{"formula": "Ge2Y2S5", "sg": "P-3m1, no. 164", "xc": "rVV10", "theoretical minimum vertical band gap [eV]": 1.011}
{"formula": "TiReSSe3", "sg": "P3m1", "xc": "rVV10", "mean atomic volume [Å3/atom]": 21.1}
{"formula": "SrBaTi2N4", "sg": "P4mm, no. 99", "xc": "PBEsol", "elastic stiffness coefficient c13 [GPa]": 71.65, "elastic stiffness coefficient c33 [GPa]": 152.2, "elastic stiffness coefficient c44 [GPa]": 43.99, "ν (Hill average)": 0.316, "isotropic aggregate VP [km/s]": 6.009, "transverse sound velocity vt of the polycrystalline aggregate [km/s]": 3.118}
{"formula": "HgSnBiAs", "sg": "I212121", "xc": "r²SCAN", "mean atomic volume [Å3/atom]": 33.1}
{"formula": "LaZr2Ir2", "sg": "I4/mmm", "xc": "PBEsol", "density of states N(E) averaged over approximately EF ± 0.2 eV [states/eV per atom]": 0.726, "Voigt–Reuss–Hill shear modulus [GPa]": 32.97, "E_VRH [GPa]": 91.53, "elastic stiffness coefficient c11 [GPa]": 190.3, "elastic stiffness coefficient c12 [GPa]": 108.3, "elastic stiffness coefficient c13 [GPa]": 112.0}
{"formula": "SnSi7", "sg": "P-4m2", "xc": "rVV10", "mean atomic volume [Å3/atom]": 22.4}
{"formula": "Cu5SbTe2", "sg": "I4/mmm, no. 139", "xc": "r2SCAN+rVV10", "density of states N(E) averaged over approximately EF ± 0.2 eV [states/eV per atom]": 0.344, "Voigt–Reuss–Hill shear modulus [GPa]": 21.76, "E_VRH [GPa]": 56.36, "elastic stiffness coefficient c11 [GPa]": 95.22, "elastic stiffness coefficient c12 [GPa]": 41.36, "elastic stiffness coefficient c13 [GPa]": 30.21}
{"formula": "chalcopyrite CGSe", "sg": "I-42d, no. 122", "case": "ε_biax = +1.5% in the (110) plane", "xc": "HSEsol", "mean atomic volume [Å3/atom]": 21.8, "experiment": "unstrained CuGaSe2 (I-42d): volume = 21.76 Å³/atom (293 K, diffraction)"}